Computed values

1. Ti₄InAlO₂ (titanium indium aluminum oxide) (No. 187): MACE-MPA-0 (machine-learned potential) cell volume per atom 13.6 Å3/atom
2. NbTa₂CN₂ (No. 187), keeping the NbW₂CN₂ lattice: DFT-PBEsol density of states within about 0.2 eV of the Fermi energy 0.367 states/eV per atom, Drude plasma energy ħω_p averaged over directions 4.129 eV, ħω_p,ab 4.769 eV, unscreened plasma frequency along c 2.378 eV, direction-averaged ρλ 13.38 10⁻¹⁶ Ω m², bulk resistivity × MFP, basal plane 10.38 10⁻¹⁶ Ω m²
3. LuNi₄Sn intermetallic (No. 216), +1% (001) biaxial strain: DFT-PBEsol cell volume per atom 13.8 Å3/atom; vs measured: unstrained LuNi4Sn (F-43m): volume = 14.18 Å³/atom (diffraction)
4. Ba₂ZrSnO₆ (barium zirconium tin oxide) (No. 123), +2.4% biaxial (110) strain at constant perpendicular cell length: DFT-PBEsol total (electronic + ionic) dielectric constant 44.3
5. VOCl (No. 59), +2.25% (001) biaxial strain: r2SCAN+D3(BJ) largest V–ligand distance in the first coordination shell 2.380 Å, εzz (z normal to the (001) plane) -2.284 %
6. MgCdSSe (No. 160): vdW-DF (remark: without LO-TO splitting) ω_max(Γ) 325 cm^-1
7. NaBeAs (sodium beryllium arsenide) (No. 216): AM05 hole effective mass (harmonic mean over directions) 0.217 m0, relative energy E_rel (reference: P63/mmc structure) 305.4 meV per atom
8. Cu₃PS₄ (No. 6): DFT-PBEsol cell volume per atom 17.0 Å3/atom; vs measured: Cu3PS4 (Pmn21): volume = 17.52 Å³/atom (diffraction)
9. In₂GaAsSb₂ (No. 44), ε_[010] = +1.5%, uniaxial: DFT-PBE cell volume per atom 32.1 Å3/atom
10. PdNiGe₂ (palladium nickel germanide) (No. 31), +1.5% (001) biaxial strain: SevenNet-l3i5 (machine-learned potential) cell volume per atom 15.2 Å3/atom
11. cubic BaZrO₃ (No. 221): RPBE computed bandgap 3.04 eV; vs measured: band gap = 5.3 eV (cubic perovskite)
12. NiF₂ (nickel fluoride) (No. 166), pressure: 3 GPa: DFT (LDA) cell volume per atom 10.1 Å3/atom; vs measured: NiF2 (P42/mnm) at ambient pressure: volume = 11.11 Å³/atom (diffraction)